| Formula | Symmetry | System | experiment | Method | Remark | Result |
|---|---|---|---|---|---|---|
| Mn3Ga | P63/mmc | - | Mn3Ga (D0_22, I4/mmm): magnetic anisotropy constant = 1 MJ/m³ (298 K); Mn3Ga (I4/mmm): ordered moment = 2 μB (powder, for Mn, neutron diffraction) | DFT-PBEsol | not the ground state | average DOS within approximately ±0.2 eV of the Fermi level 1.508 states/eV per atom; spin polarization ratio near the Fermi energy 62.39 %; maximum spin magnetic moment on a single atom 1.040 μ_B; E_MAE (easy axis > 0) -0.158 meV per atom; MCA energy density (+ easy axis, − easy plane) -2.228 MJ/m³; orbital magnetic moment of the most magnetic element 0.001 μ_B |
| Ti3Se4Te2 | P3m1 | at 3 GPa | - | HSE06+D3(BJ) | - | average DOS within approximately ±0.2 eV of the Fermi level 0.167 states/eV per atom |
| Sc2TaFe2 | Cmmm | - | - | DFT-r2SCAN | - | average DOS within approximately ±0.2 eV of the Fermi level 0.519 states/eV per atom |
| Ba2ZnGa | Imm2 | - | - | r2SCAN+SOC | doubtful | average DOS within approximately ±0.2 eV of the Fermi level 0.688 states/eV per atom |
| Sc4PtPd2Zn | R-3m | - | - | DFT-HSE06 | - | average DOS within approximately ±0.2 eV of the Fermi level 0.510 states/eV per atom |
| Sc4Ag2HgAl | R-3m | with the lattice vectors of Sc4Ag2ZnAl | - | DFT (LDA) | - | average DOS within approximately ±0.2 eV of the Fermi level 0.911 states/eV per atom |
| YNi4SnAl2 | R-3m | - | - | DFT-PBEsol | - | average DOS within approximately ±0.2 eV of the Fermi level 0.635 states/eV per atom; modulus of rigidity (Hill average) 42.39 GPa; Young's modulus (Voigt–Reuss–Hill average) 112.1 GPa; elastic stiffness constant C11 207.0 GPa; elastic stiffness constant C12 92.81 GPa; elastic stiffness constant C13 73.71 GPa |
| Au3Ni5 | I-4m2 | - | - | DFT-HSE06 | - | average DOS within approximately ±0.2 eV of the Fermi level 0.278 states/eV per atom; spin polarization ratio near the Fermi energy -13.60 %; maximum spin magnetic moment on a single atom 0.982 μ_B |
| Ta5Ru | Cmmm | - | - | DFT-r2SCAN | - | average DOS within approximately ±0.2 eV of the Fermi level 0.741 states/eV per atom |
| ZrTi2V6 | C2/m | - | - | SOGGA11 | - | average DOS within approximately ±0.2 eV of the Fermi level 1.879 states/eV per atom |
| Ta2MoGe2Si4 | C2 | - | - | DFT-r2SCAN | - | average DOS within approximately ±0.2 eV of the Fermi level 0.288 states/eV per atom |
| Nb5MnPt4 | P4/mmm | - | - | DFT-HSE06 | doubtful | average DOS within approximately ±0.2 eV of the Fermi level 0.510 states/eV per atom |
| ScHfIrCo | F-43m | -1% (110) biaxial strain | - | vdW-DF | - | average DOS within approximately ±0.2 eV of the Fermi level 0.629 states/eV per atom; average band velocity magnitude at EF 3.684 10⁵ m/s; spin polarization ratio near the Fermi energy 3.57 %; maximum spin magnetic moment on a single atom 0.823 μ_B |
| Ti4VIn3 | I4/mmm | under uniaxial strain of +3% in the [100] direction, other dimensions fixed | - | DFT-HSE06 | - | average DOS within approximately ±0.2 eV of the Fermi level 0.361 states/eV per atom; E(ε) − E(0) 10.13 meV per atom; uniaxial tensile stress (negative in compression) 5.887 GPa |
| NbMo2CrN2 | P4mm | +1% (001) biaxial strain | - | DFT-r2SCAN | doubtful | average DOS within approximately ±0.2 eV of the Fermi level 0.450 states/eV per atom; spin polarization ratio near the Fermi energy 18.17 %; maximum spin magnetic moment on a single atom 2.820 μ_B; E(ε) − E(0) 3.131 meV per atom; mean in-plane stress σ∥ (positive = tensile) 4.350 GPa |
| bcc cobalt | - | - | Co (Im-3m): ordered moment = 1.7 μB (film, for Co) | r2SCAN+SOC | - | average DOS within approximately ±0.2 eV of the Fermi level 0.961 states/eV per atom; maximum spin magnetic moment on a single atom 1.990 μ_B; maximum on-site orbital magnetic moment (absolute value) 0.068 μ_B; relative energy vs. the Pm-3n polymorph -88.51 meV per atom |
| ordered In0.5Ga0.5As0.5Sb0.5 | P4/mmm | - | - | OFR2 | - | average DOS within approximately ±0.2 eV of the Fermi level 0.557 states/eV per atom; average band velocity magnitude at EF 8.046 10⁵ m/s |
| Al4N2AsSb | P-4m2 | with the lattice vectors of Ga4N2AsSb | - | WC | - | average DOS within approximately ±0.2 eV of the Fermi level 0.230 states/eV per atom |
| Mg3La4Sn | R-3m | with the lattice vectors of Mg3Y4Sn | - | DFT-HSE06 | - | average DOS within approximately ±0.2 eV of the Fermi level 0.603 states/eV per atom |
| HfZrCdC | Amm2 | +2.25% shear strain between [100] and [010] | - | v2-sregTM | - | average DOS within approximately ±0.2 eV of the Fermi level 0.377 states/eV per atom |
| UPd4Sn | F-43m | - | - | PBEsol+SOC | doubtful: the cells may be in different spin or electronic states, so their differences needn't come from the stated change | average DOS within approximately ±0.2 eV of the Fermi level 1.923 states/eV per atom |
| Zr4NiGaN2 | P-6m2 | -0.75% (0001) biaxial strain | - | SOGGA | - | average DOS within approximately ±0.2 eV of the Fermi level 0.655 states/eV per atom; E(ε) − E(0) 1.598 meV per atom; mean in-plane stress σ∥ (positive = tensile) -2.285 GPa |
| MnS2 | R-3m | - | MnS2 (pyrite, Pa-3): ordered moment = 5 μB (for Mn) | TM | - | average DOS within approximately ±0.2 eV of the Fermi level 0.243 states/eV per atom; spin polarization ratio near the Fermi energy -14.18 %; maximum spin magnetic moment on a single atom 2.852 μ_B |
| hcp nickel | - | sheared by +2.25% between the [0001] and [1-100] axes | unstrained Ni (Fm-3m): ordered moment = 0.62 μB (for Ni, neutron scattering) | rev-vdW-DF2 | - | average DOS within approximately ±0.2 eV of the Fermi level 2.050 states/eV per atom; average band velocity magnitude at EF 2.039 10⁵ m/s; spin polarization ratio near the Fermi energy -83.30 %; maximum spin magnetic moment on a single atom 0.619 μ_B; E(ε) − E(0) 0.997 meV per atom; σ_shear 1.301 GPa |